Simulation summary

Within DFT-r2SCAN, the sodium gallium hydride NaGaH (R-3m) is found to have a cell volume per atom of 17.0 Å³ per atom.

Sc2N (P63mc) (+2.4% biaxial strain in the (11-20) plane) was studied in PET-MAD-S 1.6 (machine-learned potential), where its cell volume per atom equals 16.5 Å³ per atom.

marcasite FeS2 (Pnnm) (at 2 GPa) was studied in DFT-PBEsol, where its cell volume per atom equals 12.9 Å³ per atom. As measured, FeS2 (Pnnm) at ambient pressure has a volume of 13.61 Å³/atom (diffraction).

the Mn-Ru compound Mn<sub>5</sub>Ru (Cmmm) was studied in DFT-r2SCAN (remark: doubtful: it relaxed to a cell whose proportions differ from the given one's by over 8%), where its cell volume per atom equals 13.5 Å³ per atom.